Computed values

compound  space group  case  measured  functional  remark  result
W3Mo8  C2/m  Re-on-Mo substitution (Re_{Mo}) (site 4 of 4), sublattice concentration 1/24  -  LDA  -  density of states N(E) averaged over approximately E_F ± 0.4 eV 0.641 states/eV per atom
BaAl2S4  Cccm  -  -  r²SCAN  -  CBM effective mass 0.69 m_e
IrRhPd  P-3m1  (10-10) facet, 7.0 Å thin film  -  LDA  -  work function Φ 5.32 eV
Ag4Al3  -  (100) film, slab thickness ca. 11 Å, Miller indices {211} in the underlying cubic lattice, Li substitution at the outermost Ag positions  -  r²SCAN  -  calculated VBM–CBM gap 0.00 eV
IrRhSn  Pnma  -  -  r²SCAN  -  mean nearest-neighbour (NN) distance of iridium for a coordination number of 13 2.878 Å
BaRhPdSb2  P4/nmm  -  -  PBEsol+DMFT  -  calculated VBM–CBM gap 0.00 eV
Sc2InN3  Pmmm  Al-on-In substitution (Al_{In}), sublattice concentration 1/4  -  PET-MAD-S 1.6 (machine-learned potential)  -  substitution energy E_sub -2.52 eV
Mg2AgF5  Cmcm  O substituting for F (site 3 of 3), 1 in 30  -  HSE  -  substitution energy E_sub 3.56 eV
CrOCl  -  N-on-O substitution (N_{O}) in a sheet, 25% N substitution  -  HSE  doubtful  IP 7.70 eV
ScPd4Au3  I4/mmm  (100) facet, 8.2 Å thin film  -  r²SCAN  -  surface energy 1.45 J m⁻²
Cd2SeS  Cmmm  -  -  r²SCAN  -  incompressibility 52 GPa
AgCdAlTe3  Cm  (010) surface, 8.9 Å film  -  r²SCAN  -  calculated VBM–CBM gap 1.93 eV
AlB2-type CrB2  P6/mmm  -  ordered moment 0.5 μB (for Cr, in a cycloidal order, by neutron scattering, on a very thin sample)  PBEsol+SOC  -  density of states N(E) averaged over approximately E_F ± 0.4 eV 0.721 states/eV per atom; maximum atom-resolved spin moment 1.167 μB; largest absolute orbital contribution to an atom's magnetic moment 0.018 μB
TiMo2Si2C5  R3m  neutral Si vacancy (V_{Si}) (site 1 of 2), 40-atom simulation cell  -  HSEsol  -  density of states N(E) averaged over approximately E_F ± 0.4 eV 0.301 states/eV per atom
Ca2Ni3AgSb4  P-4m2  -  -  MVS  -  density of states N(E) averaged over approximately E_F ± 0.4 eV 0.485 states/eV per atom
CsBi2F7  Cmmm  (100) facet, 14.5 Å thin film  -  r²SCAN  -  E_vac − E_CBM 2.78 eV
AuZn4Ga  P4/mmm  (110) surface, 9.7 Å film  -  HSE  -  calculated VBM–CBM gap 0.00 eV
RbInBr2  C2/c  -  -  GGA-PBEsol  -  volume 37.2 Å³/atom
TaNb2VN4  P-6m2  W substituting for V, 1 in 4  -  r²SCAN  -  substitution energy E_sub 1.32 eV
Y4RuCu2Zn  R-3m  Cd-on-Cu substitution (Cd_{Cu}), sublattice concentration 1/8  -  HSE  -  density of states N(E) averaged over approximately E_F ± 0.4 eV 0.538 states/eV per atom
ZrPd14Au  P4/mmm  neutral Zr on the Pd site (Zr_{Pd}) (site 5 of 5), 32-atom simulation cell, with respect to the elemental phases  -  TM  doubtful: it includes the strain energy of another functional's geometry  energy of formation -2.79 eV
CdHgTe2  P3m1  (11-20) facet, 4.6 Å thin film  -  HSE03  doubtful: it includes the strain energy of another functional's geometry  surface energy 0.12 J m⁻²
LiSn2BiSe4  P2/m  Zn substituting for Bi, 1 in 4  -  optB88-vdW  doubtful: it includes the strain energy of another functional's geometry  substitution energy E_sub 0.22 eV
Mn3P  -  (001) film, thickness ≈ 9 Å, Cr substituted for the outermost Mn  -  GGA-PBEsol  doubtful  nearest-neighbor distance averaged over all atoms 2.267 Å; vertical distance between the top and bottom atoms 7.192 Å; nearest-neighbor distance between a substituted site and the rest of the film 2.349 Å